First-principles data

rock-salt rubidium hydride (#225) by revPBE -> cell parameter a 6.194 angstrom [experiment: a = 6.037 Å (X-ray diffraction)]
alpha-quartz-type gallium arsenate by vdW-DF2 -> cell parameter a 5.108 angstrom, lattice constant c 11.751 angstrom [experiment: a = 4.986, c = 11.375 Å (173 K, diffraction)]